Calculated properties

beta-H2CdO2, biaxially strained by -1% in the (0001) plane by r2SCAN+D3(BJ) → perpendicular strain ε_⊥ along the (0001) normal 0.921 %
trigonal EuCdZnP2 (space group P3m1, trigonal), biaxially strained by -1.5% in the (11-20) plane by GGA-PBEsol → cell parameter a 4.123 angstrom, c 6.749 angstrom, calculated density 6.464 g/cm³, ⟨d_NN⟩ 2.578 angstrom, shortest bond length from Zn to its first coordination sphere 2.472 angstrom, maximum first-shell bond length around zinc 2.684 angstrom
trigonal AlWN2 (space group P-3m1, trigonal) by GGA-PBEsol (remark: without LO-TO splitting) → top zone-centre optical mode 720 1/cm
orthorhombic VTaSi2 (space group Pmmm, orthorhombic) by PET-MAD-S 1.6 (machine-learned potential) → mean atomic volume 14.2 Å³ per atom
rhombohedral La2FeAlO6 (space group R-3, rhombohedral), under uniaxial strain of +2.4% in the [1-100] direction, other dimensions fixed by GGA-PBEsol (remark: doubtful: the cells may be in different spin or electronic states, so their differences needn't come from the stated change) → magnetic moment per atom 0.50 μ_B/atom
monoclinic W2Mo2S7Se (space group Pm, monoclinic), biaxially strained by -0.5% in the (001) plane by PBE+D3(BJ) → mean atomic volume 17.5 Å³ per atom
cubic BaSrPb2O6 (space group Fm-3m, cubic), in the BaSrTi2O6 lattice by MACE-MPA-0 (machine-learned potential) → polycrystalline longitudinal sound velocity 6.825 km s⁻¹, polycrystalline transverse sound velocity 3.307 km s⁻¹, Θ_D (elastic) 474.3 K
orthorhombic magnesium cobaltite (MgCo2O4) (space group Pmmn, orthorhombic) by r²SCAN → maximum first-shell bond length around magnesium 2.188 angstrom
hexagonal KSrCO3F (space group P-6m2, hexagonal), under uniaxial strain of +4.5% in the [0001] direction by r²SCAN → lowest q = 0 optical phonon frequency ν_opt (minus sign if imaginary) 73.81 1/cm, ⟨ε_∞⟩ 2.218, directionally averaged long-wavelength refractive index 1.489, optical birefringence (extraordinary minus ordinary) -0.110 [experimental value: unstrained KSrCO3F (P-6m2): size of the birefringence = 0.1049 (at 1064 nm, refractive indices measured at five wavelengths)]
C11b molybdenum digermanide, biaxially strained by +1% in the (001) plane by LDA → electronic density of states near the Fermi level (within about 0.2 eV) 0.238 states/eV per atom, average Fermi velocity 3.907 10⁵ m/s
delafossite CuRhO2 (space group R-3m, rhombohedral) by r²SCAN → calculated smallest direct gap 1.437 eV
orthorhombic TiTaCoAl (space group Pmmm, orthorhombic), under +2.25% shear between [001] and [100] by GGA-PBEsol → electronic density of states near the Fermi level (within about 0.2 eV) 1.048 states/eV per atom, average Fermi velocity 3.385 10⁵ m/s
orthorhombic Hf2ZrNbO8 (space group Pmm2, orthorhombic) by GGA-PBE → maximum first-shell bond length around niobium 2.046 angstrom
tetragonal Ti4NiP (space group P4/mcc, tetragonal), biaxially strained by +1.5% in the (100) plane by GGA-PBEsol → electronic density of states near the Fermi level (within about 0.4 eV) 1.036 states/eV per atom, E(ε) − E(0) 3.833 meV atom⁻¹
wurtzite AlN (space group P63mc) by WC → calculated electronic band gap 4.13 eV [experimental value: band gap = 6.2 eV (wurtzite, 298 K)]
GeSi4C4Sn (space group Imm2), -1% biaxial strain in the (001) plane by GFN1-xTB (tight binding) → mean atomic volume 13.1 Å³ per atom